First-principles data

We ran DD-r2SCANH on tetragonal WCuRbO4 (space group I-4) (+3% isotropic strain within the (001) plane) and found that its calculated band gap is 4.26 eV.
When wurtzite cadmium telluride is calculated with r2SCAN, the calculated band gap is 1.19 eV. As measured, CdTe (P63mc) has a band gap of 1.47 eV (film, UV-Vis absorption).
We ran GW (G0W0@HSE06) on hexagonal ScNaTe2 (space group P6_3/mmc) and found that its calculated band gap is 1.80 eV. Measurements on ScNaTe2 (R-3m) find a band gap of 1.2 eV (powder, optical absorption).
When Zr5Ge3 (space group P63/mcm) (at 12 GPa) is calculated with mBEEF, the calculated band gap is 0.00 eV. Experiment gives Zr5Ge3 (P63/mcm) at ambient pressure a band gap of 0 eV (metallic, no gap).
We ran MVS on orthorhombic Au2TlKI4 (space group I222) (-3.6% isotropic strain within the (010) plane) and found that its calculated band gap is 3.18 eV.
When monoclinic PtHf2Si2 (space group C2/m) (using the Hf2NiSi2 cell parameters) is calculated with SOGGA11, the calculated band gap is 0.00 eV.
When tetragonal Al4Pd5Y (space group P4/mmm) (-0.75% [100] uniaxial strain) is calculated with HSE06, the calculated band gap is 0.00 eV.
We ran r2SCAN on trigonal Ta2Hf3Se9Te (space group P3m1) and found that its calculated band gap is 0.00 eV.
When TiPt3Au2 (space group Cmmm) is calculated with r2SCAN+SOC, the calculated band gap is 0.00 eV.
We ran PBEsol on HfMo3N2 (space group P4mm) and found that its calculated band gap is 0.00 eV.
When hexagonal Re3Se2Te4 (space group P-6m2) is calculated with HSEsol, the calculated band gap is 0.00 eV.
We ran DD-RSH-CAM on orthorhombic Sc2SeO5 (space group Aem2) and found that its calculated band gap is 6.16 eV.
We ran GW (G0W0@r2SCAN) on TlAuCdS2 (space group P2/c) and found that its calculated band gap is 1.37 eV.
When Cd8SeS3Te4 (space group Pm) is calculated with HSE06, the calculated band gap is 0.87 eV.
When trigonal GaAlN2 (space group P3m1) (uniaxially strained by +2.4% along [0001], zero transverse strain) is calculated with HSE06@PBE, the calculated band gap is 3.91 eV.
We ran optB88-vdW on cubic CuPo (space group F-43m) and found that its calculated band gap is 0.00 eV.
We ran B3PW91 on triclinic PtS2Cl6 (space group P-1) (pressurized to 2 GPa) and found that its calculated band gap is 3.36 eV.
We ran PBEsol on orthorhombic PdPt2Ta (space group Pmmn) (+0.8% isotropic strain within the (001) plane) and found that its calculated band gap is 0.00 eV.
We ran PBEsol on tetragonal Ca4P2BrCl (space group I-4) and found that its calculated band gap is 1.26 eV.
We ran PBEsol on monoclinic CdLi2SiS3Te (space group Cm) and found that its calculated band gap is 1.62 eV.
When Hf4SnS7Se3 (space group P3m1) (+1.6% uniaxial strain along [11-20]) is calculated with r2SCAN+D3(BJ), the calculated band gap is 0.79 eV.
We ran r2SCANh on tetragonal Pb5S2SeTe2 (space group I4mm) (+3% equibiaxial strain in (110), other strain components zero) and found that its calculated band gap is 1.37 eV.
When orthorhombic HgMg3TeSe3 (space group Imm2) is calculated with RS-DDH, the calculated band gap is 1.60 eV.
When monoclinic Tl2SiS3 (space group C2/m) (using the Cs2SiS3 cell parameters) is calculated with HSE12s, the calculated band gap is 3.27 eV. Experimentally, unstrained Tl2SiS3 (P-1) has a band gap of 2.6 eV.